Computed values

We ran MACE-MPA-0 (machine-learned potential) on MgAg5 (F-43m, #216) and found that its volume is 19.7 Å³ per atom.

When Ta2Al (Fmmm) is calculated with PBEsol, the volume is 16.9 Å³ per atom.

We ran vdW-DF3-opt1 on W4SiGe7 (Imm2, #44) and found that its volume is 14.8 Å³ per atom.

We ran PBEsol on Sc4Cu3Ag (Im-3m, #229) and found that its volume is 17.4 Å³ per atom.

When Rb5Li3O4 (P-43m, #215) is calculated with MACE-MPA-0 (machine-learned potential), the volume is 21.4 Å³ per atom.

We ran PET-OMAD-S (machine-learned potential) on Sr2Au2PSb (Amm2, #38) and found that its volume is 25.0 Å³ per atom.

When HfLiNi (I4mm, #107) is calculated with AM05, the volume is 14.8 Å³ per atom.

When MgZnAl (F-43m) is calculated with r2SCAN+rVV10, the volume is 19.0 Å³ per atom.

When La2SbSe (C2/m, #12) is calculated with PBEsol, the volume is 30.6 Å³ per atom.

When Er2PdAg (P4/mmm, #123) is calculated with PET-OMat-S (machine-learned potential), the volume is 22.2 Å³ per atom.

We ran HSE06+D3 on CaMgSbI (R-3m, #166) and found that its volume is 33.6 Å³ per atom.

We ran PBEsol+SOC on D019 Ni3Sn and found that its volume is 12.4 Å³ per atom. In the lab, it shows a volume of 12.89 Å³/atom (diffraction).